compound, symmetry, system, measured, functional, remark, result
Pd3Cu3Sn2, R3m, -, -, r2SCAN+rVV10, doubtful: it includes the strain energy of another functional's geometry, energy of formation -0.25 eV per atom
Ba3MgSi8, Cmmm, -, -, PBEsol, -, volume 23.4 Å³ per atom
intermetallic LaHg₂, No. 191, -, -, PBE, without LO-TO splitting, top optical phonon 109 cm⁻¹
MoReC2Te2, P2/m, -, -, PBE, without LO-TO splitting, top optical phonon 813 cm⁻¹
InGaS2, P-6m2, -, -, SevenNet-l3i5+D3(BJ) (machine-learned potential), -, volume 24.1 Å³ per atom
Cu₂O (dicopper oxide), No. 224, -, volume 12.97 Å³/atom (diffraction), PBEsol, -, volume 12.6 Å³ per atom
strontium zinc selenide (SrZnSe₂), No. 156, at 0.5 GPa, -, PBE, -, mean electron mass 0.13 electron masses
ordered WSe₁.₅Te₀.₅, -, "2D form, -1.5% uniaxial strain in its plane, at right angles to a shortest lattice vector", -, Stillinger-Weber (force field), -, "energy relative to the unstrained cell 2.602 meV/atom; uniaxial stress, positive in tension -1.724 N/m"